CdI2-type zirconium diselenide, on the r2SCAN+rVV10 structure by LC-ωPBE → calculated energy gap 5.26 eV [experimental value: optical gap 1.2 eV (nominal composition, actually Se-deficient, optical measurements)]
beta-cadmium tellurite [Pnma] by PBEsol → cell volume per atom 14.7 Å³/atom [experimental value: volume 14.95 Å³/atom (293 K, diffraction)]
2MC-Sb5O7I, on the r2SCAN+rVV10 structure by G₀W₀@HSE06 → calculated E_g (direct) 4.52 eV [experimental value: optical gap 3.3 eV (2MC, single crystal, 298 K, optical absorption edge)]
hexagonal chromium monohydride [P63/mmc] by r²SCAN → compression modulus 84 GPa [experimental value: bulk modulus 248 GPa (298 K, DAC XRD compression)]
yuanjiangite (AuSn) by r2SCAN+D3 → enthalpy of formation -0.13 eV per atom [experimental value: formation enthalpy -30.45 kJ/mol, or -0.1578 eV/atom (Δ, 273 K)]
Nd10OSe14 [I41/acd] by MS2 (remark: 4f levels left out) → calculated E_g (direct) 1.64 eV
LiFePO4 [Pnma] by HSEsol (remark: of the electrons alone, at long wavelengths) → refraction index 1.72, birefringence 0.00952 [experimental value: refractive index 1.695 (triphylite, at 589 nm, middle principal value), size of the birefringence 0.008 (triphylite)]
gamma-Ni31Si12 by PBE0 → compression modulus 220 GPa
L10 FePt [P4/mmm] by PBE → enthalpy of formation -0.23 eV per atom [experimental value: formation enthalpy -45.9 kJ/mol (give or take 0.02)]
cubic rubidium hexaiodotellurate, on the r2SCAN+rVV10 structure by G₀W₀@HSE06 → calculated E_g (direct) 2.86 eV
rock-salt BaO [Fm-3m] by HSE06 → calculated energy gap 3.30 eV [experimental value: band gap 3.8 eV (cubic, 300 K)]
CaC2-type barium carbide by PBE+D3 → enthalpy of formation 0.08 eV per atom [experimental value: formation enthalpy -18 kcal/mol, or -0.26 eV/atom (298 K)]
β-barium orthotitanate by PBE0 → cell volume per atom 17.8 Å³/atom [experimental value: volume 17.65 Å³/atom (diffraction)]
cubic perovskite CsCaCl3 [Pm-3m] by PBE → cell volume per atom 32.6 Å³/atom
UO [Fm-3m] by r2SCAN+D3 → cell volume per atom 14.3 Å³/atom [experimental value: volume 14.89 Å³/atom (diffraction)]
rock-salt sodium bromide [Fm-3m], on the r2SCAN+rVV10 structure by PBEsol (remark: on the structure from r²SCAN+rVV10) → high-frequency dielectric constant 2.96 [experimental value: electronic permittivity 2.6 (NaCl structure, 290 K)]
aragonite CaCO3 [Pnma] by PBE0 → calculated E_g (direct) 7.04 eV
Li2CdGeS4 [Pmn21] by HSE06 → cell volume per atom 21.3 Å³/atom [experimental value: volume 21.10 Å³/atom (296 K, diffraction)]
AuCu3-type YPt3 by revTPSS → a 4.068 Å [experimental value: a = 4.075 Å (ordered Cu3Au type)]
diiron arsenide [P4/nmm] by PBEsol → cell volume per atom 12.2 Å³/atom [experimental value: volume 13.10 Å³/atom (diffraction)]
monoclinic germanium phosphide [C2/m] by r²SCAN → a 16.360 Å, b-axis length 3.635 Å, lattice parameter c 9.626 Å, lattice angle β 106.66 degrees [experimental value: a = 15.14, b = 3.638, c = 9.19 Å (on the paper's own axes)]
La5Ge3 [P63/mcm] by AM05 → enthalpy of formation -0.69 eV per atom
Pb4V2O4(Se2O5)(SeO3)4 [Fdd2] by r2SCAN0 → calculated energy gap 4.65 eV
gallium nitride by PET-OMat (a learned potential that was trained on PBE), at its own relaxed structure and not DFT's → cell volume per atom 11.8 Å³/atom [experimental value: volume 11.52 Å³/atom (diffraction)]